CSi7 (C2/m) by GGA-PBEsol -> cell volume per atom 18.5 A^3/atom
Ti2HfC2 (R-3m) by GGA-PBEsol -> cell volume per atom 12.8 A^3/atom
RhTiAs (F-43m) by HSE -> cell volume per atom 16.5 A^3/atom [experiment: RhTiAs (Pnma): volume = 14.88 Å³/atom (diffraction)]
Ca2SCl2 (R-3m) by vdW-DF2 -> cell volume per atom 26.9 A^3/atom
Ir2Ca3B (C2/c) by GGA-PBEsol -> cell volume per atom 21.4 A^3/atom
Sc6As4TeS (C2/m) by r²SCAN+SOC -> cell volume per atom 20.8 A^3/atom
CdAs2 (P4_12_12) by r²SCAN+D3(BJ) -> cell volume per atom 26.9 A^3/atom
LiFrTe (P4/nmm) by GGA-PBEsol -> cell volume per atom 34.9 A^3/atom
Pd5Ir4 (I4/mmm) by r²SCAN -> cell volume per atom 14.5 A^3/atom
AlGaTa4C2 (P-6m2) by PET-OMAD-S (machine-learned potential) -> cell volume per atom 14.1 A^3/atom
D1a Ni4W by GGA-PBEsol -> cell volume per atom 11.3 A^3/atom [experiment: volume = 11.67 Å³/atom (diffraction)]
TiTaRuAl5 (P4/mmm) by optB88-vdW -> cell volume per atom 15.6 A^3/atom